stannite SnHgCu$_{2}$S$_{4}$, at 8 GPa | MS1 (remark: doubtful: the gap is so narrow that the bands may be crossed or inverted) | theoretical min. direct gap: 0.058 eV [experiment: SnHgCu2S4 (I-42m) at ambient pressure: band gap 0.83 eV (powder, UV/Vis/NIR diffuse reflectance)]
Ga$_{2}$Au$_{2}$Co [P3m1] | HSEsol | mean density of states in a window of roughly ±0.2 eV centred on E$_{F}$: 0.264 states/eV per atom | spin polarization near the Fermi level: -8.59 % | largest single-site spin moment (m$_{max}$): 1.985 Bohr magnetons
CoMnB$_{2}$ [Pmc2$_{1}$] | hybrid DFT (HSE06) (remark: doubtful: it relaxed to a cell whose proportions differ from the given one's by over 8%) | net spin moment: 1.23 μ_B/atom [experiment: Co0.5Mn0.5B (alloy, Pnma): saturation moment per atom 0.4245 μB (VSM)]
La$_{2}$PAs [P4/mmm] | r2SCAN-L | formation enthalpy: -1.77 eV per atom
cinnabar-type mercury selenide | rev-vdW-DF2 | average electron effective mass: 1.21 m_0 [experiment: HgSe (F-43m): electron mass 0.03 m_e (density-of-states)]
Nb3Cr3C2N4 [P3m1] | WC | net spin moment: 0.51 μ_B/atom
AuPF6 [F-43m] | DFT (PBEsol) | formation enthalpy: -1.96 eV per atom
SiSn [P3m1] | DFT (PBEsol) | average electron effective mass: 0.13 m_0
CaAgGe [P63/mmc] | DFT-LDA | formation enthalpy: -0.50 eV per atom
Ta$_{4}$WCrZr$_{2}$C$_{8}$ [P$\bar{1}$] | OFR2 | mean density of states in a window of roughly ±0.4 eV centred on E$_{F}$: 0.326 states/eV per atom | spin polarization near the Fermi level: -0.96 % | largest single-site spin moment (m$_{max}$): 2.316 Bohr magnetons
fcc molybdenum | hybrid DFT (HSE06) | mean density of states in a window of roughly ±0.2 eV centred on E$_{F}$: 0.922 states/eV per atom | Fermi velocity averaged over the Fermi surface: 6.693 10⁵ m/s
copper zinc silicon sulfide (Cu$_{2}$ZnSiS$_{4}$) [Pc], -1.5% uniaxial strain along [100] | DFT (r2SCAN) | average electron effective mass: 0.25 m_0
Cd$_{4}$HgSe$_{2}$Te$_{3}$ [R3m] | hybrid DFT (HSE06) | density: 6.038 g/cm^3 | mean nearest-neighbor separation: 2.747 Å | lattice parameter along the a axis: 4.526 Å | cell length c: 55.39 Å | mean bond length between the Cd site and its 4 nearest neighbours: 2.773 Å
Ni5FeCo4 [P4/mmm], on the lattice of Mn5FeCo4 | DFT (PBEsol) | net spin moment: 1.30 μ_B/atom
AlGa$_{7}$TeSe$_{7}$ [P3m1] | r2SCAN+D3(BJ) | volume: 25.3 Å³ per atom
SnBa$_{3}$F$_{2}$ [Cmcm], at 1 GPa | DFT (r2SCAN) | volume: 32.1 Å³ per atom
SnMgAg$_{2}$S$_{4}$ [Ama2] | DFT (PBEsol) | volume: 23.2 Å³ per atom
TiTa4W5 [P4/mmm] | v2-sregTM | mean density of states in a window of roughly ±0.2 eV centred on E$_{F}$: 0.934 states/eV per atom
hanawaltite (Hg$_{7}$O$_{3}$Cl$_{2}$), -2% biaxial strain in the (001) plane | CHGNet 0.3.0 (machine-learned potential) | total energy per atom referenced to zero strain: 0.343 meV atom⁻¹ | half-trace of the in-plane stress tensor (compression negative): -0.174 GPa
CoPdNi5 [Imm2] | EAM (force field) | B$_{0}$: 165 GPa
CrCo4Al3 [P4/mmm] | DFT (PBEsol) | volume: 11.2 Å³ per atom
AlIn$_{6}$P$_{5}$Sb$_{2}$ [R3m] | DFT (r2SCAN) | lattice parameter along the a axis: 4.253 Å | cell length c: 73.60 Å | density: 4.815 g/cm^3 | mean nearest-neighbor separation: 2.574 Å
Fe$_{2}$VScC [P4/mmm] | DFT-LDA | mean density of states in a window of roughly ±0.2 eV centred on E$_{F}$: 1.315 states/eV per atom
PbGe$_{4}$SiN$_{8}$ [I$\bar{4}$] | DFT (PBEsol) (remark: doubtful) | ⟨ε$_{∞}$⟩: 6.535 | long-wavelength index of refraction (isotropic average): 2.556